## trigonal silver aluminum sulfide (P3m1, #156)
optPBE-vdW results
calculated widest gap near the Fermi level: 1.674 eV
calculated gap between filled and empty levels: 1.674 eV
experiment: AgAlS2 (I-42d): band gap 3.13 eV (single crystal, room-temperature gap)

## ilmenite CdSnO3 (R-3), Y substituting for Cd, 1 in 8
DFT-HSE06 results
calculated widest gap near the Fermi level: 2.728 eV
calculated gap between filled and empty levels: 0.000 eV
experiment: undoped CdSnO3 (ilmenite, R-3): band gap 3.07 eV

## monoclinic ordered Sc$_{0.125}$In$_{0.75}$Ga$_{0.125}$N (Pm, #6), neutral antisite Ga on the In sublattice (site 5 of 6), cell size N$_{atoms}$ = 32
DFT-HSE06 results
calculated widest gap near the Fermi level: 1.306 eV
calculated gap between filled and empty levels: 1.306 eV

## trigonal ordered Cd$_{0.5}$Hg$_{0.5}$S$_{0.25}$Se$_{0.75}$ (P3m1, #156)
HSE12+SOC results
calculated widest gap near the Fermi level: 0.751 eV
calculated gap between filled and empty levels: 0.751 eV